Calculated properties

monoclinic Ga2NbSbO8 in No. 8 | MACE-MPA-0 (machine-learned potential) | frequency of the lowest Γ-point optical mode (negative values denote imaginary frequencies): 86.72 1/cm
tetragonal Hf2Ag in No. 139 | CHGNet 0.3.0 (machine-learned potential) (remark: doubtful: it relaxed to a cell whose proportions differ from the given one's by over 8%) | frequency of the lowest Γ-point optical mode (negative values denote imaginary frequencies): 73.23 1/cm
orthorhombic ordered Si0.5Sn0.5 in No. 69, biaxial ε∥ = -2.4%, (010) plane | GFN1-xTB (tight binding) (remark: doubtful: it relaxed to a cell whose proportions differ from the given one's by over 8%) | frequency of the lowest Γ-point optical mode (negative values denote imaginary frequencies): -41.19 1/cm
orthorhombic Pt3Cu in No. 47, external pressure of 10 GPa | PET-MAD-S 1.6 (machine-learned potential) | frequency of the lowest Γ-point optical mode (negative values denote imaginary frequencies): 83.50 1/cm
tetragonal TaGeSi in No. 107, in the WGeSi lattice | MACE-MPA-0 (machine-learned potential) | frequency of the lowest Γ-point optical mode (negative values denote imaginary frequencies): 174.2 1/cm
CaLu2CrO6 in R-3 | MACE-MPA-0 (machine-learned potential) | frequency of the lowest Γ-point optical mode (negative values denote imaginary frequencies): 122.8 1/cm
monoclinic SnGeSi10 in No. 8 | PET-OMat-S (machine-learned potential) | frequency of the lowest Γ-point optical mode (negative values denote imaginary frequencies): 58.24 1/cm
cubic BaAl2 in No. 227 | optB88-vdW | frequency of the lowest Γ-point optical mode (negative values denote imaginary frequencies): 88.18 1/cm
SnSi3O8 in P3m1 | MACE-MPA-0 (machine-learned potential) | frequency of the lowest Γ-point optical mode (negative values denote imaginary frequencies): -207.2 1/cm
rhombohedral SbTiO3 in No. 160 | MACE-MPA-0 (machine-learned potential) | frequency of the lowest Γ-point optical mode (negative values denote imaginary frequencies): 133.0 1/cm
tetragonal HgTlAlTe4 in No. 82 | PET-OMAD-S (machine-learned potential) | frequency of the lowest Γ-point optical mode (negative values denote imaginary frequencies): 33.70 1/cm
tetragonal Mg3SeTe2 in No. 119 | SevenNet-0 (machine-learned potential) | frequency of the lowest Γ-point optical mode (negative values denote imaginary frequencies): 50.76 1/cm
WO3 in P4/nmm, +1.5% uniaxial strain along [001] | PBEsol | frequency of the lowest Γ-point optical mode (negative values denote imaginary frequencies): -129.2 1/cm
ZrMoO6 in Pmm2 | PET-OMAD-S (machine-learned potential) | frequency of the lowest Γ-point optical mode (negative values denote imaginary frequencies): -170.1 1/cm
Ga4TeSeS2 in P3m1, -3% biaxial strain in the (0001) plane | PBE+D3(BJ) | frequency of the lowest Γ-point optical mode (negative values denote imaginary frequencies): 20.77 1/cm
tetragonal ordered Sn0.5Ge0.5O2 in No. 119, -1.2% [001] uniaxial strain | rigid-ion Morse (force field) | frequency of the lowest Γ-point optical mode (negative values denote imaginary frequencies): 191.6 1/cm
orthorhombic PbSi2C3 in No. 44, uniaxial ε_[010] = +2.4%, ε⊥ = 0 | PET-MAD-S 1.6+D3(BJ) (machine-learned potential) | frequency of the lowest Γ-point optical mode (negative values denote imaginary frequencies): 154.8 1/cm
tetragonal ordered In0.25Ga0.75N in No. 115, +2.4% biaxial (001) strain at constant perpendicular cell length | GFN1-xTB (tight binding) | frequency of the lowest Γ-point optical mode (negative values denote imaginary frequencies): 79.93 1/cm
tetragonal AlNbO4 in No. 115 | PBE | frequency of the lowest Γ-point optical mode (negative values denote imaginary frequencies): 49.86 1/cm | one-third of the trace of the high-frequency dielectric tensor: 6.114 | n∞ (orientational average): 2.473 | ne − no: -0.374
tetragonal Pb3Au2O5F2 in No. 139 | PBEsol | frequency of the lowest Γ-point optical mode (negative values denote imaginary frequencies): -129.2 1/cm
rhombohedral ordered Si0.5Ge0.25Sn0.25 in No. 160, +1.6% [1-100] uniaxial strain | PET-MAD-S 1.6 (machine-learned potential) | frequency of the lowest Γ-point optical mode (negative values denote imaginary frequencies): 63.55 1/cm
hexagonal AuH in No. 186 | vdW-DF (remark: doubtful) | frequency of the lowest Γ-point optical mode (negative values denote imaginary frequencies): -29.32 1/cm
wurtzite CdS, biaxial ε∥ = +1.2%, (0001) plane | PBEsol | frequency of the lowest Γ-point optical mode (negative values denote imaginary frequencies): 44.41 1/cm
rock-salt LaS in Fm-3m, +1% biaxial strain in the (001) plane | PBE | frequency of the lowest Γ-point optical mode (negative values denote imaginary frequencies): 239.0 1/cm
GaAlN2 in P3m1, -2.25% uniaxial strain along [11-20] | LDA | frequency of the lowest Γ-point optical mode (negative values denote imaginary frequencies): 179.3 1/cm | one-third of the trace of the high-frequency dielectric tensor: 4.985 | n∞ (orientational average): 2.233; vs experiment: Al0.5Ga0.5N (alloy, P63mc): electronic permittivity 4.4 (film, in the basal plane, infrared ellipsometry)
tetragonal CsLaMoO5 in No. 129 | PBEsol | frequency of the lowest Γ-point optical mode (negative values denote imaginary frequencies): 34.49 1/cm | one-third of the trace of the high-frequency dielectric tensor: 3.596 | n∞ (orientational average): 1.896 | ne − no: -0.120
trigonal Sn3S4Se2 in No. 156 | PET-MAD-S 1.6+D3(BJ) (machine-learned potential) | frequency of the lowest Γ-point optical mode (negative values denote imaginary frequencies): 22.89 1/cm
L12 Pd3Au | PBEsol | frequency of the lowest Γ-point optical mode (negative values denote imaginary frequencies): 129.1 1/cm
InSbSTe2, sheet | PBE | frequency of the lowest Γ-point optical mode (negative values denote imaginary frequencies): -28.47 1/cm
monoclinic Sr2CP2Cl2 in No. 12, -3% biaxial (001) strain at constant perpendicular cell length | PBE | frequency of the lowest Γ-point optical mode (negative values denote imaginary frequencies): 46.82 1/cm
SnSiGe2 in P3m1, -1.2% uniaxial strain along [11-20] | GFN1-xTB (tight binding) | frequency of the lowest Γ-point optical mode (negative values denote imaginary frequencies): 27.83 1/cm
tetragonal ordered YSc0.5In0.5N2 in No. 139, biaxial ε∥ = -2%, (110) plane | PET-OMAD-S+D3(BJ) (machine-learned potential) | frequency of the lowest Γ-point optical mode (negative values denote imaginary frequencies): 128.6 1/cm